DFT results

orthorhombic ordered MgSe0.25Te0.75 [Amm2, #38] by PET-OMAD-S+D3(BJ) (machine-learned potential) -> formation energy -0.85 eV per atom
monoclinic WIrRh [P21/m, #11] by PBEsol -> formation energy -0.28 eV per atom
monoclinic Pb6S5 [C2/m, #12] by PET-MAD-S 1.6 (machine-learned potential) -> formation energy -0.52 eV per atom
cubic HfIrCoAl [F-43m, #216] by optB86b-vdW (remark: doubtful: it includes the strain energy of another functional's geometry) -> formation energy -0.80 eV per atom
orthorhombic Hf2Co2Zn [Immm, #71] by HSE06 (remark: doubtful: it includes the strain energy of another functional's geometry) -> formation energy -0.08 eV per atom
orthorhombic Cd3Hg2Se2S3 [Imm2, #44] by r2SCAN -> formation energy -0.54 eV per atom
V6Mo2Mn [C2/m] by HSE06 (remark: doubtful: it includes the strain energy of another functional's geometry) -> formation energy 0.08 eV per atom
tetragonal Ag3Cu4 [I4mm, #107] by mBEEF (remark: doubtful: it includes the strain energy of another functional's geometry) -> formation energy 0.08 eV per atom
monoclinic Au4In4TeSe7 [Pm, #6] by GAM -> formation energy -0.30 eV per atom
monoclinic Nb2TeSeS2 [Pm, #6] by rVV10 -> formation energy -0.86 eV per atom
monoclinic ordered GaTe0.5Se0.5 [C2/m, #12] by r2SCAN+rVV10 -> formation energy -0.53 eV per atom
orthorhombic V3Pd6Cu2Ag [Cmmm, #65] by LDA (remark: doubtful: it includes the strain energy of another functional's geometry) -> formation energy -0.17 eV per atom
Lu3ScCS3 [Amm2] by PBEsol -> formation energy -1.70 eV per atom
tetragonal Hf3MnIr2 [P4/mmm, #123] by PBEsol -> formation energy -0.68 eV per atom
orthorhombic Zr2NbTi3Ge2Si [Amm2, #38] by r2SCAN -> formation energy -0.80 eV per atom
Hf2ZrTiSe8 [C2/m] by LDA (remark: doubtful: it includes the strain energy of another functional's geometry) -> formation energy -1.30 eV per atom
chalcostibite CuSbS2 by r2SCAN -> formation energy -0.33 eV per atom [observed: formation enthalpy -0.329 eV per atom (at 298 K, by electromotive force measurements)]
tetragonal Ga3Al2As2Sb3 [I-4m2, #119] by HSE06 -> formation energy -0.34 eV per atom
orthorhombic AlGa3Sb2As2 [Amm2, #38] by r2SCAN -> formation energy -0.26 eV per atom
orthorhombic BaSr2Ag12 [Fmmm, #69] by PBEsol -> formation energy -0.10 eV per atom
trigonal Sr2PtSn6 [P-3m1, #164] by r2SCAN+SOC -> formation energy -0.50 eV per atom
tetragonal Hf2Ni2Ga [P4/mbm, #127] by r2SCAN-L (remark: doubtful: it includes the strain energy of another functional's geometry) -> formation energy -0.55 eV per atom
MgPtSn [P-62m] by PBEsol -> formation energy -0.64 eV per atom
monoclinic Ba8CuGa2 [C2/m, #12] by r2SCAN -> formation energy -0.15 eV per atom